{"formula": "UCl2F2", "sg": "C2/m", "xc": "r2SCAN+rVV10", "cell volume per atom [Å³/atom]": 21.9}
{"formula": "Rh3Zn3Ga", "sg": "Cmmm", "xc": "r²SCAN", "cell volume per atom [Å³/atom]": 14.6}
{"formula": "Ca8Mg5Fe2Si16O48", "sg": "C2", "xc": "r2SCAN+U", "cell volume per atom [Å³/atom]": 11.1}
{"formula": "CsLiTeI6", "sg": "P312", "xc": "r2SCAN+rVV10", "cell volume per atom [Å³/atom]": 47.1}
{"formula": "GdWO4Br", "sg": "P-1", "xc": "r²SCAN", "cell volume per atom [Å³/atom]": 18.3}
{"formula": "Y2CuP", "sg": "Amm2", "xc": "r²SCAN", "cell volume per atom [Å³/atom]": 20.9}
{"formula": "Ca2VO4", "sg": "P2_1/c", "xc": "r2SCAN+U", "cell volume per atom [Å³/atom]": 13.2}
{"formula": "Rb3Pu2ZrSe6", "sg": "C2/m", "xc": "r2SCAN+rVV10", "cell volume per atom [Å³/atom]": 30.2}
{"formula": "Sr2Rh2Zn15", "sg": "R-3m", "xc": "r²SCAN", "cell volume per atom [Å³/atom]": 16.3}
{"formula": "NiPtPoO6", "sg": "P4_2nm", "xc": "r2SCAN+U", "cell volume per atom [Å³/atom]": 11.6}
{"formula": "KGaSi3O8", "sg": "P-1", "xc": "r²SCAN", "cell volume per atom [Å³/atom]": 14.3}
{"formula": "Mn4Ga11", "sg": "P-1", "xc": "r²SCAN", "cell volume per atom [Å³/atom]": 15.4}
{"formula": "Li2Ag2HgF6", "sg": "C2/m", "xc": "r²SCAN", "cell volume per atom [Å³/atom]": 13.2}
{"formula": "Sr2Pt4Zn3Si", "sg": "P-4m2", "xc": "r²SCAN", "cell volume per atom [Å³/atom]": 19.2}
{"formula": "Fe3(PO4)2(OH)2", "sg": "P2_1/c", "xc": "r2SCAN+U", "cell volume per atom [Å³/atom]": 10.5, "expt.": "volume 10.50 Å³/atom (110 K, diffraction)"}
{"formula": "LaZrPd2", "sg": "P4/mmm", "xc": "r²SCAN", "cell volume per atom [Å³/atom]": 21.5}
{"formula": "Ca8PdPt5", "sg": "I-4", "xc": "r²SCAN", "cell volume per atom [Å³/atom]": 23.8}
{"formula": "LiTlCdTe2", "sg": "C2/m", "xc": "r2SCAN+rVV10", "cell volume per atom [Å³/atom]": 30.6}
{"formula": "Pt4Cu2In2B", "sg": "I4/mmm", "xc": "r²SCAN", "cell volume per atom [Å³/atom]": 14.8}
{"formula": "C10H10ClNO3", "sg": "P-1", "xc": "r2SCAN+rVV10", "cell volume per atom [Å³/atom]": 9.6}
{"formula": "CeCrZrO6", "sg": "P42nm", "xc": "r2SCAN+U", "cell volume per atom [Å³/atom]": 12.5}
{"formula": "Hf2CrNi", "sg": "P4/mmm", "xc": "r²SCAN", "cell volume per atom [Å³/atom]": 16.4}
{"formula": "Ba3Zn10In", "sg": "Immm", "xc": "r²SCAN", "cell volume per atom [Å³/atom]": 22.4}
{"formula": "Mg2Ni5P3", "sg": "Cmc2_1", "xc": "r²SCAN", "cell volume per atom [Å³/atom]": 12.5}